First-principles data

CrNbC2 (P-6m2)
functional: PBE
density: 7.020 g/cc
average distance from each atom to its closest neighbor: 2.119 Å
lattice parameter a: 2.903 Å
c-axis lattice parameter: 5.475 Å
mean bond length between the Cr site and its 6 nearest neighbours: 2.072 Å

BiSb5S6 (P3m1)
functional: PBE+D3(BJ)
density: 5.619 g/cc
average distance from each atom to its closest neighbor: 2.755 Å
lattice parameter a: 3.993 Å
c-axis lattice parameter: 21.62 Å
mean radius of the first coordination shell around the sulfur site: 2.902 Å

PrVO2S (P4/mmm)
functional: PBE
density: 5.830 g/cc
average distance from each atom to its closest neighbor: 2.205 Å
lattice parameter a: 3.923 Å
c-axis lattice parameter: 4.737 Å
mean bond length between the V site and its 4 nearest neighbours: 1.961 Å

CrTeO6 (P4mm)
functional: PBEsol
density: 4.441 g/cc
average distance from each atom to its closest neighbor: 1.765 Å
lattice parameter a: 5.167 Å
c-axis lattice parameter: 3.860 Å
mean bond length between the Te site and its 5 nearest neighbours: 1.905 Å

HFeS2 (Cmcm)
functional: PBEsol
density: 3.772 g/cc
average distance from each atom to its closest neighbor: 1.918 Å
lattice parameter a: 3.328 Å
unit-cell edge length b: 14.66 Å
c-axis lattice parameter: 4.366 Å
mean radius of the first coordination shell around the sulfur site: 2.057 Å

Y3ScCu4 (Im-3m), biaxially strained by -1.5% in the (001) plane
functional: PBE
density: 5.914 g/cc
average distance from each atom to its closest neighbor: 2.955 Å
shortest Y–neighbor distance in the first coordination shell: 2.955 Å
distance from yttrium to the furthest atom in its first coordination sphere: 2.955 Å
ε_⊥ (normal to the (001) plane): 1.424 %

rock-salt ScN (Fm-3m)
functional: PBE
density: 4.247 g/cc
average distance from each atom to its closest neighbor: 2.259 Å
lattice parameter a: 4.518 Å
mean bond length between the Sc site and its 6 nearest neighbours: 2.259 Å
experimental value: density 4.21 g/cm³ (cubic, theoretical density), a = 4.44 Å (diffraction)

Al3As2Sb (I-4m2)
functional: r2SCAN
density: 3.908 g/cc
average distance from each atom to its closest neighbor: 2.509 Å
lattice parameter a: 4.136 Å
c-axis lattice parameter: 17.51 Å
mean bond length between the Al site and its 4 nearest neighbours: 2.533 Å

AgAuBi2 (Immm)
functional: PBE
density: 11.29 g/cc
average distance from each atom to its closest neighbor: 2.908 Å
lattice parameter a: 3.672 Å
unit-cell edge length b: 4.410 Å
c-axis lattice parameter: 13.13 Å
mean bond length between the Au site and its 4 nearest neighbours: 2.869 Å

Sn4WS2Se8 (P3m1)
functional: rev-vdW-DF2
density: 6.117 g/cc
average distance from each atom to its closest neighbor: 2.665 Å
lattice parameter a: 3.740 Å
c-axis lattice parameter: 30.35 Å
mean bond length between the W site and its 6 nearest neighbours: 2.568 Å

InGa5Sb6 (Cm)
functional: PBEsol
density: 5.595 g/cc
average distance from each atom to its closest neighbor: 2.656 Å
lattice parameter a: 16.24 Å
unit-cell edge length b: 4.356 Å
c-axis lattice parameter: 10.42 Å
∠(a, c) of the conventional cell: 105.9 °

NbAs (P-6m2)
functional: PBE
density: 7.865 g/cc
average distance from each atom to its closest neighbor: 2.637 Å
lattice parameter a: 3.425 Å
c-axis lattice parameter: 3.488 Å
mean bond length between the As site and its 6 nearest neighbours: 2.637 Å
experimental value: NbAs (tetragonal, I41md): density 7.93 g/cm³